Calculated properties

1. monoclinic CoPtAl$_5$ in Cm: EAM (force field) (remark: without LO-TO splitting) highest Γ-point phonon frequency 316 1/cm
2. hexagonal V$_4$InAlC$_2$ in P$\bar{6}$m2: MACE-MPA-0 (machine-learned potential) (remark: without LO-TO splitting) highest Γ-point phonon frequency 549 1/cm
3. MgNiCuZn in F-43m, at 2.5 GPa: r2SCAN (remark: without LO-TO splitting) highest Γ-point phonon frequency 324 1/cm
4. rhombohedral CaGeIn$_4$O$_8$ in R3m: SevenNet-0 (machine-learned potential) (remark: without LO-TO splitting) highest Γ-point phonon frequency 581 1/cm
5. tetragonal LaScPtSi$_2$ in I$\bar{4}$m2: PBEsol (remark: without LO-TO splitting) highest Γ-point phonon frequency 406 1/cm
6. Ir2CuZn in P4mm: PBEsol (remark: without LO-TO splitting) highest Γ-point phonon frequency 229 1/cm
7. SrTiPt2In in I-4m2: PBEsol (remark: without LO-TO splitting) highest Γ-point phonon frequency 213 1/cm
8. cubic Mg$_2$C in Fm$\bar{3}$m, +3% biaxial strain parallel to (001), zero out-of-plane strain: HSE06 (remark: without LO-TO splitting) highest Γ-point phonon frequency 386 1/cm
9. monoclinic Cu$_3$Sn$_4$ in C2/m, +1.12% shear deformation between [100] and [010]: PET-OMat-S (machine-learned potential) (remark: without LO-TO splitting) highest Γ-point phonon frequency 170 1/cm
10. rhombohedral Zn$_4$Hg$_3$S$_6$Se in R3m, at p = 1 GPa: PET-OMat-S (machine-learned potential) (remark: without LO-TO splitting) highest Γ-point phonon frequency 326 1/cm
11. orthorhombic ordered ZrIn$_{0.5}$Al$_{0.5}$ in Cmmm: PET-OMAD-S (machine-learned potential) (remark: without LO-TO splitting) highest Γ-point phonon frequency 248 1/cm
12. tetragonal HfIrGa$_5$ in P4/mmm: PET-OMat-S (machine-learned potential) (remark: without LO-TO splitting) highest Γ-point phonon frequency 237 1/cm
13. ZrNbMo in Imma: SevenNet-0 (machine-learned potential) (remark: without LO-TO splitting) highest Γ-point phonon frequency 220 1/cm
14. trigonal Pb$_4$Zn$_2$Se$_5$Te in P$\bar{3}$m1: MACE-MPA-0 (machine-learned potential) (remark: without LO-TO splitting) highest Γ-point phonon frequency 167 1/cm
15. trigonal In$_2$Al$_2$NSb$_3$ in P3m1: PET-MAD-S 1.6 (machine-learned potential) (remark: without LO-TO splitting) highest Γ-point phonon frequency 527 1/cm
16. hexagonal BN, +3% shear deformation between [0001] and [1$\bar{1}$00]: rev-vdW-DF2 (remark: doubtful: the differences between the cells may be largely numerical noise or rounding; without LO-TO splitting) highest Γ-point phonon frequency 1352 1/cm [measured: unstrained BN (hexagonal, AA' stacking, P63/mmc): highest zone-centre phonon 1366 cm⁻¹ (Raman spectroscopy)]
17. orthorhombic AgInSSe in I2$_1$2$_1$2$_1$: r2SCAN (remark: without LO-TO splitting) highest Γ-point phonon frequency 308 1/cm
18. Cu3Ti-type Cu$_3$Sn, +4.5% shear deformation between [010] and [100]: HSE06 (remark: without LO-TO splitting) highest Γ-point phonon frequency 209 1/cm
19. zinc-blende MnTe, lattice parameters set to MgTe values: PET-OMat-S (machine-learned potential) (remark: without LO-TO splitting) highest Γ-point phonon frequency 159 1/cm [measured: MnTe (F-43m): highest zone-centre phonon 190 cm⁻¹ (film, 17 K, Raman scattering)]
20. Ta5VC6 in P-3m1: PBEsol (remark: without LO-TO splitting) highest Γ-point phonon frequency 697 1/cm
21. rhombohedral Al$_5$N$_2$P$_2$Sb in R3m: r2SCAN (remark: without LO-TO splitting) highest Γ-point phonon frequency 721 1/cm
22. monoclinic HgCN$_2$ in P2$_1$/c: rVV10 (remark: without LO-TO splitting) highest Γ-point phonon frequency 2026 1/cm
23. trigonal MgZn$_2$O$_3$ in P3m1, +1% equibiaxial strain in (0001): PBEsol (remark: without LO-TO splitting) highest Γ-point phonon frequency 573 1/cm
24. PdPtNi2 in P4/mmm: r2SCAN (remark: doubtful; without LO-TO splitting) highest Γ-point phonon frequency 233 1/cm
25. tetragonal ordered SrS$_{0.75}$Se$_{0.25}$ in P4/mmm, at p = 0.5 GPa: PBEsol (remark: without LO-TO splitting) highest Γ-point phonon frequency 242 1/cm
26. hexagonal Sc$_6$RhP$_2$ in P$\bar{6}$2m: PBEsol (remark: without LO-TO splitting) highest Γ-point phonon frequency 289 1/cm
27. rhombohedral In$_3$GaSe$_2$S$_2$ in R3m: r²SCAN+D3(BJ)-ATM (remark: without LO-TO splitting) highest Γ-point phonon frequency 291 1/cm
28. tetragonal TiW$_3$ in P4/mmm: PBEsol (remark: without LO-TO splitting) highest Γ-point phonon frequency 303 1/cm
29. hexagonal HfIrGe in P$\bar{6}$m2: vdW-DF-cx (remark: without LO-TO splitting) highest Γ-point phonon frequency 247 1/cm
30. B2PAs in P-4m2, at 8 GPa: PBEsol (remark: without LO-TO splitting) highest Γ-point phonon frequency 794 1/cm
31. monoclinic SrWO$_4$ in P2/c: PBEsol (remark: without LO-TO splitting) highest Γ-point phonon frequency 889 1/cm [measured: SrWO4 (I41/a): highest zone-centre phonon 921 cm⁻¹ (room-temperature Raman scattering)]
32. tetragonal In$_3$IrAu$_2$ in P4/mmm, lattice parameters set to Mg$_3$IrAu$_2$ values: MACE-MPA-0 (machine-learned potential) (remark: without LO-TO splitting) highest Γ-point phonon frequency 202 1/cm